Calculated properties

Within DFT-LDA, PtAuS2 (P2/m) is found to have an average volume per atom of 19 Å³ per atom.
Y4AgAuZn2 (Pmm2) was studied in SOGGA, where its average volume per atom equals 22 Å³ per atom.
Within SevenNet-0 (machine-learned potential), ordered Mg0.5Zn0.5S (R3m, no. 160) is found to have an average volume per atom of 22 Å³ per atom.
BiRh3Zn2 (P-3m1, no. 164) was studied in GGA-PBEsol, where its average volume per atom equals 15 Å³ per atom.
La8Pt2Se2TeS3 (C2/m) was studied in HSE06 hybrid DFT, where its average volume per atom equals 28 Å³ per atom.
MgSe2Sn (P-6m2, no. 187) was studied in PET-MAD-S 1.6 (machine-learned potential), where its average volume per atom equals 29 Å³ per atom.
Within MACE-MPA-0 (machine-learned potential), CuInO5Sc2 (P3m1, no. 156) (at 6 gigapascals) is found to have an average volume per atom of 12 Å³ per atom.
Within GGA-PBEsol, CeFS (P4/nmm, no. 129) is found to have an average volume per atom of 17 Å³ per atom. Experimentally, it has a volume of 18.58 Å³/atom (diffraction).
Within r2SCAN meta-GGA, PtRuW2 (Pmmm, no. 47) is found to have an average volume per atom of 15 Å³ per atom.
Within PET-OMAD-S (machine-learned potential), MgPb4S4Se (R3m) is found to have an average volume per atom of 25 Å³ per atom.
AlCuF6 (P3, no. 143) was studied in r2SCAN meta-GGA, where its average volume per atom equals 11 Å³ per atom.
CaMn2As2 (P-3m1) was studied in N12 (remark: not the ground state), where its average volume per atom equals 18 Å³ per atom.